Computed values

Sr2Mn4PbGe3 (space group Amm2)
functional: DFT (PBEsol)
bulk modulus K: 72 GPa

Mg2NiO3 (space group P-3m1)
functional: HSE03
magnetic moment: 0.33 Bohr magnetons per atom

Li3CeBi2 (space group P-3m1), -0.75% biaxial strain in the (10-10) plane
functional: HISS
largest atomic spin magnetic moment: 1.007 μ_B
strain energy per atom: 0.783 meV per atom
mean in-plane stress (negative in compression): -0.691 GPa

In3SbP3As (space group Amm2), on the lattice of In3GaP3As
functional: GAM
DOS within ~0.2 eV of EF: 0.296 states/eV per atom

Cd4BeTe5 (space group R3m), +2% uniaxial strain along [0001], other dimensions held
functional: r2SCAN meta-GGA
softest optical mode frequency at q = 0 (negative if unstable): 22.79 1/cm

ZrTiPbO2 (space group Cmcm)
functional: MACE-MPA-0 (machine-learned potential)
average volume per atom: 15.4 Å3/atom

Zn3Ag5Al4 (space group Cm)
functional: r2SCAN meta-GGA
formation energy: -0.03 eV per atom

BaScCu2Ge2 (space group P-3m1)
functional: DFT (PBEsol)
C33: 116.8 GPa
C44: 36.92 GPa
unscreened plasma energy averaged over polarisation directions: 3.227 eV
ωp (basal plane): 3.519 eV
c-axis Drude plasma frequency: 2.545 eV
direction-averaged ρλ: 23.67 10⁻¹⁶ Ω m²

PtPdGeSi (space group Pmn21)
functional: HSEsol+SOC
computed band-gap energy: 0.00 eV

LaZn4In (space group Cmmm)
functional: HSE03
remark: without LO-TO splitting
highest-frequency Γ mode without LO–TO splitting: 211 1/cm

ZrAlC2 (space group P4/mmm)
functional: r2SCAN+rVV10
DOS within ~0.2 eV of EF: 0.587 states/eV per atom
avg. Fermi velocity vF: 4.709 10⁵ m/s

GeSe2 (space group I-42d)
functional: r2SCAN meta-GGA
lattice constant a: 5.957 Å
lattice parameter c: 9.534 Å
density: 4.526 g/cc
mean nearest-neighbour distance: 2.372 Å
smallest first-neighbour distance of germanium: 2.372 Å
distance from germanium to the furthest atom in its first coordination sphere: 2.372 Å
experiment: a = 5.731, c = 9.691 Å (powder X-ray diffraction); GeSe2 (amorphous): density 4.16 g/cm³ (293 K)